Sr4FeO6 (11-20) (R-3c) / DFT (r2SCAN) / surface energy 0.8 J/m²
Zr3B4 (Immm) / DFT (r2SCAN) / density 6.20 g/cm³ / cohesive energy 6.85 eV/atom / states at Fermi level 0.41 per eV per atom
TaMn3Pt12 (P4/mmm) / DFT (r2SCAN) / volume 15 Å³ per atom
Zn2GeSiAs4 (I-4) / DFT (r2SCAN) / bulk modulus 73 GPa
Cu2ZnSiSe2S2 (P1) / r2SCAN+rVV10 / bulk modulus 82 GPa
K2MgWO2(PO4)2 (P1) / DFT (r2SCAN) / energy of formation -2.6 eV per atom
CaHf3N4 (10-12) (P63/mmc) / DFT (r2SCAN) / work function 2.9 eV
Gd2GeBr2 (P-3m1) / r2SCAN+rVV10 / theoretical least direct gap 0.33 eV
YZr26P27 (Fm-3m) / a learned potential, quasi-harmonic to first order, on a structure that the potential relaxed and DFT didn't / thermal expansion along c at 300 K by a learned potential 8.3 10⁻⁶/K
Zr3AuS (011) (Cmcm) / r2SCAN+rVV10 / surface energy 1.8 J/m²
brookite (TiO2) / DFT (r2SCAN) / net moment 0.0 μB per atom
Y3Pd12Bi (001) (P4/mmm) / DFT (r2SCAN) / surface energy 1.2 J/m²
Ti6GaC (R-3), dilute Ni dopant / DFT (r2SCAN) / heat of solution of Ni -0.11 eV / heat of solution of Ni at saturation 0.73 eV / change of volume by one atom of Ni -3.4 Å³
Cd2Sn2SbAs3 (111) (C2) / r2SCAN+rVV10 / surface energy 0.6 J/m²
BaTe2F10 (C2/c) / r2SCAN+rVV10 / depth of the self-trapped hole's level 3.60 eV / hole self-trapping energy 1.231 eV
SrNi5As3 (Cmcm), (001) surface, no spin / DFT (r2SCAN) / work function 2.8 eV
shandite-type Ni3Sn2S2 (R-3m), neutral vacancy on the sulfur sublattice, S-rich regime / DFT (r2SCAN) / defect formation energy 2.3 eV
La3Si (P42/n), (100) surface / DFT (PBEsol) / surface energy 0.9 J/m²
Fe5Ni2 (31-1) (C2/m), slab: large / the study of adsorption in BEEF-vdW (on RPBE's structures) / spread of the adsorption energy of O over BEEF-vdW's ensemble 0.20 eV
ScVO4 (Cmcm) / derived from a search for surface states (r2SCAN) (remark: may differ on a face or cut of like energy) / share of the crystal's semilocal gap that the face keeps 81 %
Sr8V6O19 (Amm2), neutral O vacancy / DFT (r2SCAN) / change of the net moment by a vacancy 1.03 μB
Sc5BSe4 (I4/m) / DFT (r2SCAN) / theoretical band gap 0.0 eV
Bi4Ti3O12 (Cc) / DFT (r2SCAN) / shear modulus 49 GPa / Young's modulus 122 GPa
Tl2Cu2SnS4 (Ibam) / HSEsol / volume 22 Å³ per atom [experiment: volume 22.58 Å³/atom (175 K, diffraction)]
ZrGeO4 (001) (I41/a) / RPBE / adsorption energy of H by RPBE 0.56 eV
LaNi2ZnAl4 (103) (Immm), NM calculation / DFT (r2SCAN) / surface energy 1.4 J/m²
Ba3SbBO3 (10-12) (P63/mmc) / band alignment in G0W0 (on r2SCAN's bands) (remark: about 0.8 eV more on a face of like energy) / ionisation energy by G0W0 at the most stable face 3.39 eV / electron affinity by G0W0 0.41 eV
YBi7Cd16Sb8O48 (R3) / r2SCANh / energy of formation -1.5 eV per atom
Mg4Rh3Zn (I4/mmm), slab: large / DFT (r2SCAN) (remark: −1.83 eV on another face) / adsorption energy of OH by r2SCAN -1.47 eV
Ra3Sb2O8 (R-3m) / DFT (r2SCAN) / shear modulus 29 GPa / Young's modulus 75 GPa
wolframite InNbO4 / a learned potential, on slabs that it relaxed and DFT didn't / mean surface energy of the equilibrium shape, from slabs that a learned potential relaxed and DFT didn't 1.24 J/m² / share of the equilibrium shape on its main form of face, from slabs that a learned potential relaxed and DFT didn't 34 % / flatness of the equilibrium shape, from slabs that a learned potential relaxed and DFT didn't 1.2 / elongation of the equilibrium shape, from slabs that a learned potential relaxed and DFT didn't 1.212 / sphericity of the equilibrium shape, from slabs that a learned potential relaxed and DFT didn't 0.91
Cu2BeGeSe4 (I-4) / DFT (r2SCAN) / shear modulus 37 GPa / Young's modulus 94 GPa